Calculated properties

Within DFT (PBEsol), NaLuRuH6 [F-43m] is found to have an average electron effective mass of 0.62 m_0.

Within optB88-vdW, MnAg2 [P4/nmm] (remark: not the ground state; doubtful) is found to have a DOS spin polarization near EF of 12.01 %.

Within HSE06 hybrid DFT, Sc4NbTe4 [C2/m] is found to have an atomic volume of 25.8 A^3/atom.

YCoAl5 [P4/mmm] (on the lattice of ScCoAl5) was studied in r2SCAN meta-GGA, where its computed VBM–CBM gap equals 0.00 eV.

Within MACE-MPA-0 (machine-learned potential), HfRuIrSi2 [I-4m2] is found to have a lowest optical phonon frequency at Γ (imaginary shown as negative) of 17.53 cm^-1.

Within HSE06+BSE, CdCN2 [R-3m] (+3% biaxial strain in the (11-20) plane, other dimensions held) is found to have an Eb (lowest direct exciton) of 0.424 eV and a refractive index at 589 nm including excitonic effects of 2.169.

Pb3Sn2SeTe4 [I4mm] was studied in PET-OMat-S (machine-learned potential), where its lowest optical phonon frequency at Γ (imaginary shown as negative) equals -35.58 cm^-1.

Hf2ZrN2 [R3m] was studied in HSE06 hybrid DFT (remark: doubtful: it includes the strain energy of another functional's geometry), where its E_form equals -1.45 eV/atom.

K2HfCl4Br2 [I4/m] was studied in r2SCAN+D3(BJ)-ATM (remark: without LO-TO splitting), where its ω_max(Γ) equals 318 cm^-1.

TiPd4 [I4/m] was studied in r2SCAN meta-GGA, where its lowest optical phonon frequency at Γ (imaginary shown as negative) equals 115.7 cm^-1.

Within TASK, AgCdGaSe3 [Cm] (on the lattice of AgCdInSe3) is found to have a computed smallest valence-to-conduction band gap at the same k-point of 0.793 eV.

NbS [I41md] was studied in HSE03 (remark: without LO-TO splitting), where its ω_max(Γ) equals 386 cm^-1.

TaNbC [Fmmm] was studied in r2SCAN meta-GGA, where its computed VBM–CBM gap equals 0.00 eV.

Within OFR2, InAlPSb [P21/m] is found to have an E_form of -0.14 eV/atom.

CaNiF6 [R-3] (+1.5% uniaxial strain along [1-100]) was studied in DFT-LDA, where its elastic strain energy equals 0.220 meV/atom and its σ_uniaxial (tensile > 0) equals 0.403 GPa.

Ni4AgIn [Cmmm] was studied in HSE06 hybrid DFT (remark: without LO-TO splitting), where its ω_max(Γ) equals 222 cm^-1.

Ta3W2Ru [Cmm2] was studied in optB88-vdW, where its electronic density of states near the Fermi level (within about 0.2 eV) equals 0.840 states/eV per atom.

When MnNiO3 (R-3) is measured, the ordered moment is 2.2 μB (for Mn, neutron diffraction). ilmenite-type MnNiO3 [R-3] was studied in MGGAC, where its highest spin magnetic moment among all atomic sites equals 2.750 μB.

Within HSE06 hybrid DFT, Sn2WMoTe8 [P3m1] is found to have a computed VBM–CBM gap of 0.00 eV.

Experiment gives Zn0.75Mg0.25S (alloy, P63mc) a band gap of 3.95 eV (film, 300 K, optical transmission). Within HSE06 hybrid DFT, MgZn3S4 [P-43m] (-4.5% biaxial strain in the (001) plane, other dimensions held) is found to have a computed smallest valence-to-conduction band gap at the same k-point of 3.968 eV.

Ti3Mo2Pt [P4/mmm] (at 6 GPa) was studied in PBEsol+SOC, where its electronic density of states near the Fermi level (within about 0.2 eV) equals 0.983 states/eV per atom.

LaAu2ZnAl2 [P-3m1] was studied in DFT (PBEsol) (remark: without LO-TO splitting), where its ω_max(Γ) equals 295 cm^-1.

Within rev-vdW-DF2, Sn2Ge2SSe3 [Pm] (+3% biaxial strain in the (001) plane) is found to have an atomic volume of 27.0 A^3/atom.

Ge3Si2C [I-4m2] (+1% biaxial strain in the (001) plane, other dimensions held) was studied in HSE06 hybrid DFT (remark: doubtful), where its computed smallest valence-to-conduction band gap at the same k-point equals 0.219 eV.